DFT results

formula  space group  case  measured  functional  remark  result
Sc2Nb2SnGe  Imma, #74  -  -  r²SCAN  -  volumetric mass density 6.357 g/cm^3; average nearest-neighbor distance ⟨dNN⟩ 2.839 Å; a 5.664 Å; b 5.676 Å; c 15.18 Å; average distance d_avg from Ge to the 9 nearest atoms 2.865 Å
Sr2BaPbS4  P2/m, #10  -  -  GGA-PBEsol  -  heat of formation -1.77 eV per atom
GaO  Immm, #71  +3% biaxial strain in the (001) plane  -  DD-PBE0  -  calculated minimum direct band gap 2.919 eV
HfSTe  P-6m2, #187  -  -  rVV10  without LO-TO splitting  highest optical phonon frequency at Γ 352 1/cm
NiTi martensite  -  -  volume 13.68 Å³/atom (diffraction)  HSE  -  cell volume per atom 13.4 Å³ per atom
AlAs  P4_2/mnm, #136  -1.2% uniaxial strain along [110]  unstrained AlAs (zincblende, F-43m): smallest direct gap 3.03 eV (300 K, excitonic gap, photoluminescence)  HSE  -  calculated minimum direct band gap 2.171 eV
Na2LiSe3  Cm  -  -  r²SCAN  -  electron effective mass 0.54 m0
RuNi7  Fm-3m, #225  -  -  r²SCAN  -  heat of formation 0.06 eV per atom